## LaBi2O4Cl (P4/mmm), on the lattice of YBi2O4Cl
HSE06 results
calculated E_g: 2.28 eV
measured: unstrained LaBi2O4Cl (P21/c): band gap 2.79 eV (powder, optical absorption edge)

## tetragonal strontium titanium trioxide (I4/mcm, tetragonal)
GLLB-SC results
CBM effective mass: 0.80 m₀
measured: electron mass 1.5 m_e (single crystal, quantum oscillations)

## AsGa3P2 (P3m1, trigonal), biaxially strained by -1.6% in the (0001) plane
GFN1-xTB (tight binding) results
elastic strain energy: 5.451 meV per atom
mean in-plane stress σ_∥ (positive = tensile): -2.445 GPa

## KGdCo2O6 (P4/mmm)
PBEsol results
E_form: -1.68 eV/atom

## Fe2Mn (P-3m1, trigonal)
MEAM (force field) results
remark: not the ground state
second-order elastic constant C44: 31.46 GPa

## PtS2Se2Zr, freestanding sheet, ε_biax = +0.8% in plane
HSE06@PBE results
remark: doubtful
electron affinity: 5.04 eV

## Ba5BiCr2O10 (I4/mmm, tetragonal)
PBE+U results
cell length a: 5.588 Å
lattice parameter c: 18.79 Å

## MnS (manganous sulfide) (P6_3/mmc, hexagonal), at 5 GPa
PBE results
total magnetic moment per atom: 0.00 Bohr magnetons per atom

## AlInPSb (Pmm2, orthorhombic)
PBE+D2 results
remark: doubtful: it includes the strain energy of another functional's geometry
E_form: -0.07 eV/atom

## zinc blende ZnS
r²SCAN results
remark: without LO-TO splitting
highest optical phonon frequency at Γ: 273 cm⁻¹
measured: highest zone-centre phonon 278 cm⁻¹ (at 16 K, by Raman scattering)

## RuGe2 (Cmce), +1% biaxial strain in the (001) plane
PBEsol results
calculated E_g: 0.00 eV

## Ta2NbWC4 (R3m)
PBEsol results
cell length a: 3.125 Å
lattice parameter c: 30.61 Å
theoretical density: 13.21 g/cm^3
mean nearest-neighbor separation: 2.200 Å
minimum first-shell coordination distance d_min of C: 2.179 Å
distance from C to its farthest first-shell neighbor: 2.235 Å

## C2SiTi (P6_3mc, hexagonal)
PBEsol results
calculated min. direct gap: 1.170 eV

## HgMg2S2Se (P3m1, trigonal)
PBEsol results
harmonic mean of the directional hole effective masses: 0.245 m₀
modulus of rigidity (Hill average): 15.83 GPa
Hill Young's modulus E_H: 43.28 GPa
second-order elastic constant C11: 81.93 GPa
second-order elastic constant C12: 43.95 GPa

## BiLaO6Pb2 (P4/mmm, tetragonal)
PW91 results
D(E) averaged from about 0.2 eV below to about 0.2 eV above E_F: 0.245 states/eV per atom

## NbCl5 (niobium(V) chloride) (I4/m, tetragonal)
optB88-vdW results
calculated E_g: 1.69 eV
measured: NbCl5 (C2/m): band gap 2.7 eV